crystal	symmetry	system	theory	volume [Å³/atom]	observed
InBi	P6₃/mmc, #194	-	PBE+D3(BJ)	30.2	InBi (P4/nmm): volume 29.88 Å³/atom (diffraction)
KCu₄Se₃	P4/mmm, #123	-	PET-OMAD-S (machine-learned potential)	18.8	-
MgFeF₄	Cmmm, #65	uniaxial [001] strain of -1.5%	DFT-PBEsol	11.5	-
rutile SnO2	P42/mnm	+1% biaxial strain in the (001) plane	DFT-PBE	12.8	unstrained SnO2 (P42/mnm): volume 11.91 Å³/atom (diffraction)
Mg₂CuO₃	Immm, #71	-	SevenNet-l3i5 (machine-learned potential)	9.7	-
CdBe₃SSe₃	R3m, #160	-	PET-OMAD-S (machine-learned potential)	18.7	-
Fe₃PtNi₃	R3m, #160	biaxially strained by +1.2% in the (0001) plane	EAM (force field)	11.9	-
NbC	P6₃/mmc, #194	-	DFT-PBEsol	11.0	NbC (Fm-3m): volume 11.16 Å³/atom (diffraction)